Simulation summary

crystal	symmetry	case	method	remark	result	measured
Zr7La8SrN16	P-1	-	a learned potential, harmonic, on a structure that the potential relaxed and DFT didn't	-	MLIP-predicted lowest ω_opt(Γ) (< 0 if imaginary) 112 cm-1; highest Γ-point phonon frequency without LO-TO splitting (machine-learning potential) 549 cm-1; MLIP-predicted frequency of the softest cell-doubling mode (negative for an unstable mode) 72 cm-1; largest imaginary phonon frequency from a machine-learning potential (given as negative, 0 if none) 0 cm-1; MLIP maximum phonon frequency 549 cm-1; ⟨ωph⟩ (ML potential) 287 cm-1	-
Mo4W2LiNa3Se8	P-1	neutral V_Se center, Se-rich conditions	r²SCAN	-	formation enthalpy 3.50 eV	-
Sn3NiLa	Cmmm	-	r²SCAN	-	formation enthalpy -0.59 eV per atom	-
Ti2NiMgNa4O8	P4/mmm	-	r2SCAN+U	-	formation enthalpy -2.24 eV per atom	-
Mg3B2N4	P2/c	-	HSE06	-	calculated VBM–CBM gap 3.83 eV	-
SnZn2SiP4	I-4	-	r2SCAN+rVV10	-	magnetization M 0.00 μB/atom	-
CuCa3Sr3Li8P3N12	P21	-	HSE06	-	calculated VBM–CBM gap 3.18 eV	-
SrThB2O6	Pmc21	-	HSE06, of the electrons alone, at long wavelengths	-	birefringence 0.089; index of refraction 1.799	-
BeZn2Si3As6	I-42d	-	r²SCAN	-	formation enthalpy -0.27 eV per atom	-
IrBa3O6	R-3c	-	r²SCAN	-	formation enthalpy -2.23 eV per atom	-
Pd3Se2	R32	-	r2SCAN+rVV10	-	formation enthalpy -0.30 eV per atom	-
IrCuTe2	R-3m	-	r2SCAN+rVV10	-	atomic volume 21.1 A^3/atom	-
ZnHfTa2O8	P2	(101) surface	band alignment (HSE06, as a correction to r2SCAN)	a learned potential puts a cut that couldn't be used 0.22 J/m² lower	electron barrier height Φe from cubic SiC calculated with HSE06 1.31 eV; HSE06 hole injection barrier from cubic SiC 1.96 eV; HSE06 limiting barrier height for carriers from cubic SiC at the most stable facet 1.31 eV	-
Sc14Pb2N10S3	P-6m2	-	r²SCAN	-	atomic volume 14.1 A^3/atom	-
Cd2SbBr2	P21	-	r²SCAN	-	mass density 5.23 g/cm³; decomposition energy ΔEd (compound minus competing phases) 1 meV atom⁻¹; energy of cohesion 2.15 eV per atom	-
AlOsRu6Ti6	R-3	-	r²SCAN	-	modulus of rigidity (G) 121 GPa; E-modulus 310 GPa	-
Co3Y	R-3m	-	r²SCAN	-	magnetization M 1.01 μB/atom	saturation moment per atom = 0.3125 μB (polycrystal, 4.2 K, magnetisation isotherms to 10 T)
Nb5S8	C2/m	-	r2SCAN+rVV10	-	formation enthalpy -1.23 eV per atom	-
AuTlS2	Cmcm	-	HSE06	-	atomic volume 30.9 A^3/atom	-
Ca2NiTeO6	P21/c	(011) surface	r²SCAN	-	ionization potential 5.13 eV	-
LiAlMo2N4	Pnnm	-	r²SCAN	-	mass density 6.50 g/cm³; decomposition energy ΔEd (compound minus competing phases) -40 meV atom⁻¹; energy of cohesion 5.49 eV per atom	-
Y4AlO10As	Cc	-	r2SCAN0	-	formation enthalpy -3.33 eV per atom	-
Y2SiO5	P21/c	-	HSE06	-	calculated Eg (direct) 6.70 eV; calculated fundamental gap including spin–orbit effects 6.52 eV	Y2SiO5 (C2/c): optical gap = 6.69 eV (8 K)
GaIn12Ag5Zr30	I422	(101) facet	PBEsol	-	specific surface energy 1.69 J/m^2	-